DFT results

HfSnSe2Te2, sheet, on the lattice of HfTiSe2Te2; GGA-PBEsol; DOS within ~0.2 eV of EF: 0.271 states/eV per atom
trigonal ordered AlP0.5Sb0.5 [P3m1], uniaxially strained by -1.5% along [11-20]; GGA-PBEsol; E_strained − E_unstrained: 1.691 meV per atom; uniaxial stress σ (positive in tension): -1.484 GPa
trigonal Ni4Cu3Sn7 [P3m1]; GGA-PBEsol; DOS within ~0.4 eV of EF: 0.748 states/eV per atom; spin polarisation of the electronic states near the Fermi level: -5.65 %; maximum local spin moment: 0.118 μ_B
trigonal HfSnS4 [P-3m1]; optB88-vdW; electron effective mass: 0.47 m_0
tetragonal LaLuAl2O6 [I-42m], uniaxially strained by +1% along [110]; r²SCAN+rVV10 (remark: doubtful); direction-averaged hole mass mh (harmonic mean): 1.185 m_0
trigonal zirconium oxysulfide [P3m1]; rev-vdW-DF2; theoretical density: 4.508 g/cm^3; mean distance to the closest neighbouring atom: 2.274 Å; a: 3.464 Å; cell parameter along the c axis: 4.936 Å; average distance from the Zr site to its 6 nearest neighbors: 2.350 Å; vs experiment: ZrOS (phase not stated): density = 4.87 g/cm³
In [Pm-3m]; LDA; V/N: 26 Å^3/atom; vs experiment: In (I4/mmm): volume = 26.14 Å³/atom (diffraction)
Tl2MnO3 [Pnma]; PBE+U; a: 10.11 Å; unit cell dimension b: 3.102 Å; cell parameter along the c axis: 12.33 Å
monoclinic Pt3PdGe2Si2 [Pm], +1.5% biaxial (010) strain at constant perpendicular cell length; r²SCAN; DOS within ~0.2 eV of EF: 0.262 states/eV per atom; E_strained − E_unstrained: 7.624 meV per atom; ⟨σ∥⟩ (tension positive): 5.054 GPa
cubic zirconium nitride, under biaxial strain of +1.5% in the (001) plane; AM05; calculated energy gap: 0.0 eV; vs experiment: unstrained ZrN (Fm-3m): band gap = 0 eV (a metal, no gap)
orthorhombic InSc2F9 [Cmmm]; GGA-PBEsol; incompressibility: 95 GPa
monoclinic ordered Sc0.6Ga0.4N [C2/m], under biaxial strain of -1.5% in the (100) plane; GGA-PBEsol; first-shell Sc bond distance (max.): 2.254 Å; out-of-plane strain normal to (100): 0.984 %
trigonal ordered Sn0.75Si0.25 [P3m1]; GGA-PBEsol; V/N: 32 Å^3/atom
Sr2HfTiO6 [P4/mmm], -1% biaxial strain in the (001) plane; PET-OMAD-S (machine-learned potential); V/N: 13 Å^3/atom
orthorhombic KFeTiF6 [Imma]; PBE+U; formation energy: -3.2 eV atom⁻¹
trigonal Mn4Sn2CN [P-3m1]; WC; formation energy: -0.1 eV atom⁻¹